DFT results

When Li<sub>2</sub>RbF<sub>3</sub> (space group I4/mmm) is calculated with r2SCAN meta-GGA, the atomic volume is 12.0 Å3/atom.
We ran r2SCAN meta-GGA on In<sub>6</sub>Sb<sub>3</sub>Te<sub>2</sub>Se (space group C2/m) and found that its atomic volume is 28.2 Å3/atom.
When Al<sub>2</sub>VTi<sub>5</sub>C<sub>4</sub> (space group P3m1) is calculated with SevenNet-l3i5 (machine-learned potential), the atomic volume is 12.5 Å3/atom.
When Bi<sub>2</sub>Pb<sub>4</sub>O (space group I4/mmm) is calculated with r2SCAN meta-GGA, the atomic volume is 29.5 Å3/atom.
When V<sub>3</sub>Ta<sub>3</sub>CN<sub>2</sub> (space group P3m1) is calculated with r2SCAN meta-GGA, the atomic volume is 12.1 Å3/atom.
We ran Stillinger-Weber (force field) on ZnCd<sub>5</sub>S<sub>4</sub>Te<sub>2</sub> (space group P3m1) and found that its atomic volume is 26.5 Å3/atom.
When PbSnSr<sub>2</sub>Si (space group Pm) is calculated with HSE06 hybrid DFT, the atomic volume is 31.4 Å3/atom.
We ran BEEF-vdW on AlCr (space group Pm-3m) (remark: not the ground state) and found that its atomic volume is 14.0 Å3/atom.
We ran DFT-LDA on AlN (space group P4<sub>2</sub>/mnm) and found that its atomic volume is 10.7 Å3/atom. Measurements on AlN (P63mc) find a volume of 10.43 Å³/atom (diffraction).
We ran HSEsol on FeSb<sub>2</sub> (space group I4/mcm) and found that its atomic volume is 20.3 Å3/atom. As measured, FeSb2 (Pnnm) has a volume of 20.32 Å³/atom (diffraction).
When SnLiCsBr<sub>4</sub>Cl<sub>2</sub> (space group C2) (under biaxial strain of -3% in the (001) plane) is calculated with PET-MAD-S 1.6 (machine-learned potential), the atomic volume is 34.2 Å3/atom.
When Mg2TeS (space group Cm) is calculated with DFT (PBEsol), the atomic volume is 27.4 Å3/atom.
When La<sub>3</sub>As<sub>2</sub>S (space group Immm) is calculated with r2SCAN meta-GGA, the atomic volume is 28.4 Å3/atom.
When AlAgPdHf (space group F-43m) (20 GPa) is calculated with r2SCAN+SOC, the atomic volume is 15.2 Å3/atom.
We ran r2SCAN+D3(BJ) on ThZnBr<sub>6</sub> (space group C2/m) and found that its atomic volume is 31.9 Å3/atom.
We ran DFT (PBEsol) on GaCdSbSe (space group R3m) and found that its atomic volume is 28.2 Å3/atom.
We ran HSE06 hybrid DFT on In3AlP3Sb (space group Pmm2) (+2% biaxial strain in the (100) plane) and found that its atomic volume is 27.1 Å3/atom.
When Y<sub>3</sub>MgO (space group Pmmm) is calculated with r2SCAN+D3(BJ), the atomic volume is 22.9 Å3/atom.
We ran CHGNet 0.3.0+D3(BJ) (machine-learned potential) on ordered Sc<sub>0.5</sub>Al<sub>0.5</sub>N (space group R-3m) (16 GPa) and found that its atomic volume is 9.0 Å3/atom.
When Hf2ScMn3Ge3 (space group Amm2) is calculated with DFT (PBEsol), the atomic volume is 15.5 Å3/atom.
We ran HSEsol on Nb<sub>2</sub>TaSi<sub>2</sub>C<sub>5</sub> (space group P3m1) and found that its atomic volume is 12.4 Å3/atom.
We ran PET-OMat-S+D3(BJ) (machine-learned potential) on TiLi<sub>2</sub>N<sub>2</sub> (space group P-3m1) and found that its atomic volume is 8.5 Å3/atom.
When InTlNa<sub>2</sub>Br<sub>4</sub> (space group P2/m) (under uniaxial strain of -1.5% in the [100] direction) is calculated with MACE-MPA-0 (machine-learned potential), the atomic volume is 33.0 Å3/atom.
We ran r2SCAN meta-GGA on 4H-SiC (under biaxial strain of -0.5% in the (11-20) plane) and found that its atomic volume is 10.2 Å3/atom. In the lab, unstrained SiC (R3m) shows a volume of 10.33 Å³/atom (diffraction).